Simulation summary

NaScHfO4 (Amm2) / r2SCAN / volume per atom 12.1 A^3/atom
MgBeO2 (Cmc21) / HSE06 / volume per atom 8.5 A^3/atom
HfWN (P4/nmm) / r2SCAN / volume per atom 13.2 A^3/atom
Ce2Sn5Bi (I4/mmm) / r2SCAN / volume per atom 27.3 A^3/atom
Ba2NiIrO6 (Fm-3m) / r2SCAN / volume per atom 13.0 A^3/atom
(As4S5)(As4S4Cl2) (P1) / r2SCAN+D4 / volume per atom 28.6 A^3/atom
NaGaSe2 (I-42d) / PBE / volume per atom 27.6 A^3/atom
Tl4V2O7 (P-3m1) / r2SCAN+U / volume per atom 18.3 A^3/atom; vs experiment: volume 18.17 Å³/atom (293 K, diffraction)